Computed values

Calculations on InGa₃Al₂N₆(100) surface [C2] (4.8 Å thin film) with HISS+SOC yield a calculated lowest direct bandgap of 3.067 eV.
Calculations on the (100) surface of InAl2As2Sb [I-4m2] (8.5 Å film) with LDA yield a calculated lowest direct bandgap of 1.152 eV.
Calculations on a (001) slab of Sc₂Te₃ (scandium(III) telluride) [Fddd] (6.1 Å thin film) with HSE yield a calculated lowest direct bandgap of 1.436 eV.
Calculations on Bi₄S₅Se(010) surface [C2/m] (6.1 Å thin film) with HSE12s yield a calculated lowest direct bandgap of 1.187 eV.
With HSE03, we obtain for ZnSe (zinc selenide) [Pmmn] a calculated lowest direct bandgap of 2.123 eV. In experiments on ZnSe (F-43m), the band gap is 2.58 eV (298 K).
With r²SCAN+D3(BJ), we obtain for TiGeTe₄ [Cmc2₁] a calculated lowest direct bandgap of 0.458 eV.
Calculations on BeCN₂(100) surface [I4̄m2] (8.9 Å thin film) with HSE yield a calculated lowest direct bandgap of 5.550 eV.
With HSEsol, we obtain for a (010) slab of PbHfO₃ (lead hafnate) [P2₁/m] (5.1 Å thin film) a calculated lowest direct bandgap of 4.357 eV. In experiments on bulk PbHfO3 (perovskite, Pbam), the band gap is 3.4 eV (optical measurement).
With HSE, we obtain for SrAuBi(112̄0) surface [P6₃mc] (7.2 Å thin film) a calculated lowest direct bandgap of 0.201 eV.
With r²SCAN, we obtain for BiGaTeO₆(112̄0) surface [P312] (5.2 Å thin film) a calculated lowest direct bandgap of 2.714 eV. Experimentally, bulk BiGaTeO6 (P312) has a band gap of 3.49 eV (298 K, UV-vis diffuse reflectance).
Calculations on Ti₂GeO₆ [P4₂/mnm] with HSE yield a calculated lowest direct bandgap of 3.024 eV.
With LDA, we obtain for KZnSb(112̄0) surface [P6̄m2] (11.2 Å thin film) a calculated lowest direct bandgap of 0.536 eV.